Simulation summary

Task: estimate the r²SCAN result for Pr2CsTe2I3 (space group No. 63).
Answer: ΔH_f -1.70 eV/atom

Measurements on Pb3La4 (I-43d) find a formation enthalpy of -489 kJ/mol, or -0.724 eV per atom (give or take 0.022, at 300 K, by direct isoperibol calorimetry).
Task: estimate the r²SCAN result for Pb3La4 (space group No. 220).
Answer: ΔH_f -0.85 eV/atom